Computed values

Q: What does EAM (force field) give for Au in Fm-3m?
A: The volume is 17.0 Å³ per atom.
When it is measured, the volume is 16.88 Å³/atom (293 K, diffraction).

Task: estimate the HISS+SOC result for AlYOSe2 in P4/nmm, no. 129 (remark: doubtful).
Answer: mean electron effective mass 0.82 electron masses

Q: What does HSE06 give for RuTi3 in Immm, no. 71?
A: The bulk modulus is 165 GPa.

Q: What does PET-MAD-S 1.6 (machine-learned potential) give for In5C3N in P63mc, no. 186?
A: The lowest optical phonon at the zone centre (negative if imaginary) is 32.93 cm⁻¹.

Task: estimate the PET-OMAD-S (machine-learned potential) result for AlIn4AgSe8 in P-42m, no. 111.
Answer: shear modulus (Hill average) 14.98 GPa, Young's modulus (Hill average) 38.12 GPa, elastic constant C11 44.37 GPa, elastic constant C12 24.68 GPa, elastic constant C13 20.41 GPa and elastic constant C33 34.47 GPa

Task: estimate the r2SCAN+rVV10 result for magnetite (iron(II,III) oxide) (at 10 gigapascals) (remark: doubtful: the run may have ended in a false, metastable or unconverged electronic or spin state).
Answer: net magnetic moment 2.00 μB per atom
In experiments on Fe3O4 (magnetite, Fd-3m) at ambient pressure, the saturation moment per atom is 0.586 μB (0 K).

Q: What does HSE06 give for TaWB in Cmcm?
A: The calculated band gap is 0.00 eV.

Q: What does r2SCAN give for In3AlSi2S2 in C2, no. 5?
A: The formation energy is -0.33 eV per atom.

Q: What does r2SCAN-L give for Ca4Ba2P2SbAs in I4mm, no. 107?
A: The volume is 36.9 Å³ per atom.

Q: What does WC give for MoNbTi2Si4 in Pmm2, no. 25?
A: The density of states within about 0.2 eV of the Fermi level is 0.555 states/eV per atom.

Task: estimate the PBEsol+U result for MoV2O8 in Cmm2, no. 35 (+2% (001) biaxial strain).
Answer: calculated smallest direct gap 1.546 eV

Task: estimate the SevenNet-0 (machine-learned potential) result for AlPd3 in P63/mmc, no. 194.
Answer: formation energy -0.64 eV per atom